{"compound": "rock-salt ZrN", "experiment": "volume = 11.99 Å³/atom (diffraction)", "method": "vdW-DF2", "volume [Å³/atom]": 13}
{"compound": "VTiHfN₃", "space_group": "P3̄m1", "system": "ordered, space group P3̄m1, 33% unlike pairs", "method": "GGA-PBEsol", "volume [Å³/atom]": 10}
{"compound": "TiSiC₂", "space_group": "P3m1", "system": "+0.5% strain applied along the [0001] axis", "method": "GGA-PBEsol", "volume [Å³/atom]": 12}
{"compound": "nitratine (NaNO₃)", "system": "at 2 GPa", "experiment": "NaNO3 (R-3c) at ambient pressure: volume = 12.48 Å³/atom (293 K, diffraction)", "method": "r²SCAN", "volume [Å³/atom]": 11}
{"compound": "TiSi7C8", "space_group": "P3m1", "method": "r²SCAN", "volume [Å³/atom]": 11}
{"compound": "ordered Ga₄Sn₀.₅Ge₀.₅O₈", "space_group": "P1̄", "system": "(010) biaxial strain, ε = -1%", "method": "GFN1-xTB (tight binding)", "volume [Å³/atom]": 11}
{"compound": "TiCoGe2Si2", "space_group": "R3m", "method": "GGA-PBE", "volume [Å³/atom]": 16}
{"compound": "ordered Si₀.₅Ge₀.₅", "space_group": "Fmmm", "method": "GFN1-xTB (tight binding)", "volume [Å³/atom]": 24}
{"compound": "WSSe", "space_group": "R3m", "system": "(0001) biaxial strain, ε = +1.5%", "method": "SevenNet-l3i5+D3(BJ) (machine-learned potential)", "volume [Å³/atom]": 19}
{"compound": "ordered Hf₀.₅Zr₀.₅O₂", "space_group": "Pmmn", "system": "-0.8% strain applied along the [100] axis", "method": "SevenNet-l3i5 (machine-learned potential)", "volume [Å³/atom]": 11}
{"compound": "Cd₅MgS₃Se₃", "space_group": "Pm", "method": "GGA-PBEsol", "volume [Å³/atom]": 26}
{"compound": "SnPtS3Se", "space_group": "P3m1", "method": "PBE+D3(BJ)", "volume [Å³/atom]": 21}
{"compound": "MnRbTe₂", "space_group": "I4̄m2", "system": "(001) biaxial strain, ε = +3%", "method": "DFT-LDA", "volume [Å³/atom]": 31}
{"compound": "ordered Mo₀.₅W₀.₅O₃", "space_group": "P4/mmm", "system": "(001) biaxial strain, ε = +1.5%", "method": "GGA-PBE", "volume [Å³/atom]": 14}
{"compound": "Pt2Mo-type VNi2", "space_group": "Immm", "system": "+1.5% biaxial strain in the (010) plane", "experiment": "unstrained VNi2 (Immm): volume = 11.57 Å³/atom (diffraction)", "method": "MEAM (force field)", "remark": "doubtful: it relaxed to a cell whose proportions differ from the given one's by over 8%", "volume [Å³/atom]": 12}
{"compound": "InN", "experiment": "volume = 15.39 Å³/atom (diffraction)", "method": "GGA-PBEsol", "volume [Å³/atom]": 16}